Calculated properties

crystal  space group  case  theory  remark  result  observed
HfSiC2  P63mc  -  DFT-PBE  doubtful  direction-averaged hole mass mh (harmonic mean) 1.161 mₑ  -
SrMnCoAs2  I-4m2  -0.8% biaxial strain in the (001) plane  DFT-PBEsol  doubtful  net spin moment 0.28 μB/atom  -
CoNa5SO2  P4/mmm, No. 123  -1.5% biaxial strain in the (001) plane  DFT-PBE  -  net spin moment 0.22 μB/atom  -
FeSi  Fm-3m  -  revPBE  not the ground state  D(E) averaged from about 0.2 eV below to about 0.2 eV above EF 1.460 states/eV per atom; ⟨vF⟩ 2.596 10⁵ m/s; spin polarization near the Fermi level -61.55 %; maximum local spin moment 1.474 μB  -
ZrTiSi2  Pmmm  -  DFT-PBEsol  doubtful: it includes the strain energy of another functional's geometry  heat of formation -0.60 eV atom⁻¹  -
Al4PAs2Sb  Amm2, No. 38  -  SevenNet-l3i5+D3(BJ) (machine-learned potential)  -  softest optical mode frequency at q = 0 (negative if unstable) 55.55 cm^-1  -
manganese(II) selenide  R-3m, No. 166  +2% biaxial strain in the (11-20) plane  DFT (LDA)  -  cell volume per atom 18.5 A^3/atom  unstrained MnSe (P63mc): volume 24.70 Å³/atom (diffraction)
SrB2VO6  R-3  -  PBE+U  -  cell volume per atom 11.5 A^3/atom  -
InY2N3  Immm, No. 71  -  MACE-MPA-0+D3(BJ) (machine-learned potential)  -  cell volume per atom 13.9 A^3/atom  -
SiGe  Pmna  -3% biaxial strain in the (001) plane  DFT-r2SCAN  -  cell parameter a 3.807 Å; length of lattice vector b 7.615 Å; lattice parameter c 5.664 Å; theoretical density 4.074 g cm⁻³; average nearest-neighbor distance 2.352 Å; distance from silicon to the closest atom in its first coordination shell 2.331 Å  -
GaCr4SiC2  P-6m2, No. 187  -  DFT-PBEsol  -  cell volume per atom 10.5 A^3/atom  -
Nb2SrBa3O9  P-3m1, No. 164  +6.75% shear strain between [1-100] and [11-20]  DFT-PBE  doubtful  longest Ba bond length in the first coordination shell 3.135 Å  -
rutile germanium oxide  P42/mnm, No. 136  -0.5% biaxial strain in the (001) plane  DFT-PBEsol  -  cell parameter a 4.405 Å; lattice parameter c 2.896 Å; theoretical density 6.184 g cm⁻³; average nearest-neighbor distance 1.886 Å; distance from oxygen to the closest atom in its first coordination shell 1.886 Å; longest O bond length in the first coordination shell 1.906 Å  unstrained GeO2 (argutite (tetragonal), P42/mnm): a = 4.395, c = 2.852 Å; unstrained GeO2 (tetragonal, P42/mnm): density 6.239 g/cm³ (298 K)
LaAlTa2O8  C2  -  MACE-MPA-0 (machine-learned potential)  -  softest optical mode frequency at q = 0 (negative if unstable) 82.74 cm^-1  -
Ag3CsO2  P-3m1, No. 164  +0.8% biaxial strain in the (0001) plane  DFT-PBEsol  -  computed electronic band gap 1.40 eV  -
indium monoselenide  F-43m, No. 216  -  PBE+D3(BJ)  -  heat of formation -0.22 eV atom⁻¹  InSe (phase not stated): formation enthalpy -28 kcal/mol (298 K)
cubic Laves phase Al2Lu  Fd-3m, No. 227  -  DFT-PBEsol  -  bulk modulus 88 GPa  -
Ga2Mo  P63/mmc, No. 194  -  PET-MAD-S 1.6 (machine-learned potential)  -  softest optical mode frequency at q = 0 (negative if unstable) -95.01 cm^-1  -
Ga2In2PSb3  R3m, No. 160  -  DFT-PBEsol  -  cell parameter a 4.349 Å; lattice parameter c 42.74 Å; theoretical density 5.444 g cm⁻³; average nearest-neighbor distance 2.599 Å  -
germanium carbide  P63mc, No. 186  on the lattice of SiC  DFT-PBEsol  -  computed minimum direct band gap 3.806 eV  -
Rh2O3(II)-type indium sesquioxide  -  +0.5% biaxial strain in the (001) plane  DFT-PBE  -  ΔE vs. the undeformed cell 0.427 meV atom⁻¹; ⟨σ∥⟩ (tension positive) 1.312 GPa  -
ordered Sn0.5Ge0.5Se2  P2/m, No. 10  +1.5% biaxial strain in the (100) plane  PBE+D3(BJ)  -  ⟨σ∥⟩ (tension positive) 1.459 GPa  -
Ti2V2CN  Pm, No. 6  -  rev-vdW-DF2  -  D(E) averaged from about 0.2 eV below to about 0.2 eV above EF 0.588 states/eV per atom  -
AlGaMn4C2  P-6m2, No. 187  -  optB88-vdW  -  net spin moment 0.79 μB/atom  -